First-principles data

| Crystal | Symmetry | Case | Functional | Remark | Result | experiment |
|---|---|---|---|---|---|---|
| Pd2NiSn | P4/mmm | - | LDA | - | mean atomic volume 14.4 Å^3/atom | - |
| Zr5Zn2Al | I4/mmm | - | PET-MAD-S 1.6 (machine-learned potential) | without LO-TO splitting | highest-frequency Γ mode without LO–TO splitting 238 cm-1 | - |
| Sr2PtZn | P2_1/m | - | GGA-PBEsol | - | mean atomic volume 27.6 Å^3/atom | - |
| Sr3Al3Ge2NbO14 | P321 | on the lattice of Sr3Ga3Ge2NbO14 | HSE06 | - | average nearest-neighbor distance 1.875 Å; average Al-site bond length (4 nearest neighbors) 1.784 Å | - |
| ScAlN2 | C2/m | - | GGA-PBEsol | without LO-TO splitting | highest-frequency Γ mode without LO–TO splitting 712 cm-1 | - |
| RbKPb2Bi2 | P3m1 | - | GGA-PBEsol | - | Voigt–Reuss–Hill shear modulus 9.84 GPa; modulus of elasticity (Hill average) 25.12 GPa; second-order elastic constant C11 34.21 GPa; second-order elastic constant C12 14.96 GPa; second-order elastic constant C13 12.52 GPa; second-order elastic constant C33 23.76 GPa | - |
| Cu4Ni2SiGeO10 | Cm | - | GGA-PBEsol | - | spin polarization near the Fermi level -10.83 %; maximum atom-resolved spin moment 1.537 μ_B | - |
| CaMn2Sb2 | P-3m1 | on the lattice of CaMn2Bi2 | HSE06 | - | DOS near E_F (about ±0.2 eV) 0.126 states/eV per atom; spin polarization near the Fermi level -50.32 %; maximum atom-resolved spin moment 4.456 μ_B | unstrained CaMn2Sb2 (trigonal CaAl2Si2-type, P-3m1): ordered moment = 2.8 μB (for Mn, neutron diffraction) |
| B4SbAsP2 | Pm | +3% shear strain between [010] and [001] | evGW0@r²SCAN | - | computed bandgap 1.02 eV | - |
| Hg2MgSeTe2 | P3m1 | - | LDA | - | computed bandgap 0.00 eV | - |
| KTO | Pm-3m | started as Pm-3m | WC | - | mean atomic volume 12.7 Å^3/atom | volume = 12.69 Å³/atom (298 K, diffraction) |
| cubic CaSiO3 perovskite | Pm-3m | - | GGA-PBEsol | - | computed bandgap 4.01 eV | - |
| Sc4Ir3 | R-3m | - | GGA-PBEsol | - | second-order elastic constant C33 191.5 GPa; second-order elastic constant C44 62.22 GPa; Poisson's ratio ν_H in the Hill approximation 0.329; longitudinal sound speed in the polycrystalline material 4.626 km s⁻¹; S-wave velocity of the polycrystalline material 2.337 km s⁻¹; Debye characteristic temperature from elastic data 296.7 K | - |
| Mg2Sc2Ti | I4/mmm | - | HSE06 | - | computed bandgap 0.00 eV | - |
| In2BNAs2 | Imm2 | - | GGA-PBEsol | - | DOS near E_F (about ±0.2 eV) 0.239 states/eV per atom | - |
| Zn7MgSe7Te | P3m1 | - | PET-OMAD-S (machine-learned potential) | - | bulk modulus 57 GPa | - |
| C16H11ISe | P1 | - | LDA | doubtful | reciprocal of the direction-averaged inverse hole effective mass 5.162 m₀ | - |
| Sn3ZnO4 | Amm2 | - | rVV10 | - | effective mass of electrons 0.40 m₀ | - |
| Cd2SeTe | P-4m2 | +3% uniaxial strain along [100] | PBEsol+D3(BJ) | - | reciprocal of the direction-averaged inverse hole effective mass 0.179 m₀; E(ε) − E(0) 3.349 meV per atom; uniaxial normal stress (compression negative) 1.199 GPa | - |
| Sr2MgAg4Ga3 | P-4m2 | - | SCAN | - | DOS near E_F (about ±0.2 eV) 0.495 states/eV per atom | - |
| Co5Pd4Ni | P3m1 | +1% uniaxial strain along [1-100] | PET-OMat-S (machine-learned potential) | - | E(ε) − E(0) 0.777 meV per atom; uniaxial normal stress (compression negative) 1.949 GPa | - |
| C10H10I2N2Pd | C2/m | - | PBEsol+DMFT | - | largest persistent d-electron local moment in the paramagnet 0.002 μ_B; largest instantaneous d-shell magnetic moment 0.812 μ_B | - |
| ZrSnPt2Se8 | P2/m | - | rev-vdW-DF2 | - | mean atomic volume 23.4 Å^3/atom | - |
| Pb3HgS2Se2 | R3m | - | GGA-PBEsol | - | E_f -0.26 eV per atom | - |
| CS2 | Pnma | - | LDA | - | E_f 0.36 eV per atom | - |
| Nb2WMoCo8 | P3m1 | - | GGA-PBEsol | - | DOS near E_F (about ±0.4 eV) 1.514 states/eV per atom; Voigt–Reuss–Hill shear modulus 123.7 GPa; modulus of elasticity (Hill average) 323.7 GPa; second-order elastic constant C11 487.1 GPa; second-order elastic constant C12 191.2 GPa; second-order elastic constant C13 174.0 GPa | - |
| CaCu2GeSe4 | I-4 | - | GGA-PBEsol | - | E_f -0.56 eV per atom | - |
| K2HfHF5 | Amm2 | at 4 GPa | optB88-vdW | - | mean atomic volume 12.6 Å^3/atom | - |
| HfFeBC | P4/nmm | - | LDA | not the ground state | DOS near E_F (about ±0.2 eV) 0.383 states/eV per atom; spin polarization near the Fermi level -36.33 %; maximum atom-resolved spin moment 1.243 μ_B | - |
| CsK2AsO4 | I-42m | - | GGA-PBEsol | - | second-order elastic constant C33 36.14 GPa; second-order elastic constant C44 9.70 GPa; Poisson's ratio ν_H in the Hill approximation 0.368; longitudinal sound speed in the polycrystalline material 3.618 km s⁻¹; S-wave velocity of the polycrystalline material 1.653 km s⁻¹; Debye characteristic temperature from elastic data 204.2 K | - |
| Al5Ga3P4As4 | P1 | - | r²SCAN | - | DOS near E_F (about ±0.4 eV) 0.262 states/eV per atom | - |
| Hf2NbS5Te | Cm | - | TM | - | DOS near E_F (about ±0.2 eV) 0.400 states/eV per atom | - |